DFT results

## TiVRe2 (Fm-3m), (221) surface
r²SCAN results
work function: 4.18 eV

## 2H-AgAlO<sub>2</sub>
DD-r2SCANH with spin-orbit coupling results
theoretical band gap: 3.40 eV
observed: AgAlO2 (Pna21): band gap = 2.83 eV